With r²SCAN, we obtain for tetragonal N4 Ti3 V1 [I4/mmm, #139] a net magnetization of 0.0 μB per atom.
With HSE06+D3, we obtain for trigonal As2 O3 [P321, #150] a volume of 18 Å³/atom. When As2 O3 (P21/c) is measured, the volume is 16.25 Å³/atom (100 K, diffraction).
With r²SCAN, we obtain for the (10-11) face of rhombohedral Be2 F4 Li3 O4 P1 [R3, #146] a surface energy σ of 0.7 J m⁻².
Calculations on orthorhombic La4 P1 Zn5 [Cmcm, #63] with r²SCAN (remark: the magnetic order is undecided) yield a net magnetization of 0.1 μB per atom.